DFT results

When BaY2Hf4Se12 in C2/m (no spin) is calculated with r2SCAN+rVV10, the cell volume per atom is 29 Å^3/atom. When PbBaSe2 in C2/c, no. 15 is calculated with DFT (r2SCAN), the cell volume per atom is 34 Å^3/atom. We ran DFT (PBEsol) on Al2Ac in P6/mmm, no. 191 and found that its cell volume per atom is 27 Å^3/atom. When Ni3Gd in R-3m, no. 166 is calculated with DFT (r2SCAN), the cell volume per atom is 14 Å^3/atom. In experiments on it, the volume is 14.70 Å³/atom (diffraction). We ran DFT (r2SCAN) on CaBaSi in Pnma, no. 62 and found that its cell volume per atom is 33 Å^3/atom. We ran r2SCAN+rVV10 on ZnCrF7 in Imma and found that its cell volume per atom is 13 Å^3/atom. When KB5C in P31, no. 144 is calculated with DFT (r2SCAN), the cell volume per atom is 10 Å^3/atom. When Mo7V in P4/mmm, no. 123 is calculated with DFT (r2SCAN), the cell volume per atom is 15 Å^3/atom. When LaLuO3 in Pnma is calculated with DFT (r2SCAN), the cell volume per atom is 15 Å^3/atom. When Mg3Te2I2 in P-3m1, no. 164 is calculated with DFT (r2SCAN), the cell volume per atom is 31 Å^3/atom. We ran DFT (r2SCAN) on MoNbTi in I4mm, no. 107 and found that its cell volume per atom is 17 Å^3/atom. When TaW2MoN6 in Cmcm is calculated with DFT (PBEsol), the cell volume per atom is 11 Å^3/atom. When tetragonal BiOBr in P4/nmm is calculated with DFT-LDA, the cell volume per atom is 20 Å^3/atom. Measurements on it find a volume of 20.64 Å³/atom (diffraction). When Pt3Ge2 in Pnma, no. 62 is calculated with DFT-LDA, the cell volume per atom is 16 Å^3/atom. As measured, Pt3Ge2 (Pnma) has a volume of 15.83 Å³/atom (diffraction). We ran DFT (r2SCAN) on In4Rh5Li in C2/m, no. 12 and found that its cell volume per atom is 16 Å^3/atom. We ran r2SCAN+U on V6In5NiO24 in P-1, no. 2 and found that its cell volume per atom is 13 Å^3/atom. When Rh2TiSn in I4/mmm is calculated with DFT (PBEsol), the cell volume per atom is 15 Å^3/atom. When SnScY in I4/mmm, no. 139 is calculated with DFT (PBEsol), the cell volume per atom is 26 Å^3/atom. When In2Zr2Si3Te in Pmmm, no. 47 is calculated with r2SCAN+rVV10, the cell volume per atom is 21 Å^3/atom. When CuLiCs2Te2 in Pccm, no. 49 is calculated with HSE06+D3, the cell volume per atom is 30 Å^3/atom. We ran DFT (r2SCAN) on Zn6Sr5NaO12 in Pmn21, no. 31 and found that its cell volume per atom is 14 Å^3/atom. When SmCa4AsS4 in I4/m, no. 87 is calculated with r2SCAN+rVV10, the cell volume per atom is 24 Å^3/atom. We ran DFT (r2SCAN) on MgNiGa2B4O12 in P-1, no. 2 and found that its cell volume per atom is 9 Å^3/atom. When TiZrSi in P4/nmm, no. 129 is calculated with DFT (r2SCAN), the cell volume per atom is 18 Å^3/atom. When Th2CH2 in P-3m1, no. 164 is calculated with DFT (PBEsol), the cell volume per atom is 15 Å^3/atom. We ran DFT (r2SCAN) on NiK2Sb2 in Cmcm, no. 63 and found that its cell volume per atom is 31 Å^3/atom. When CrCoO3 in R-3, no. 148 is calculated with r2SCAN+U, the cell volume per atom is 9 Å^3/atom. When Sn5Au6 in C2/c, no. 15 is calculated with DFT (r2SCAN), the cell volume per atom is 23 Å^3/atom. We ran DFT (r2SCAN) on CeHfO4 in I41/a and found that its cell volume per atom is 12 Å^3/atom. When Al2ZnMgGeTe3 in Pc, no. 7 is calculated with hybrid DFT (HSE06), the cell volume per atom is 29 Å^3/atom. We ran DFT (PBEsol) on Nb2Ba2O7 in Cmc21, no. 36 and found that its cell volume per atom is 15 Å^3/atom. When Cu4Ni20Ta4NaTe4 in I4/mmm, no. 139 is calculated with r2SCAN+rVV10, the cell volume per atom is 15 Å^3/atom.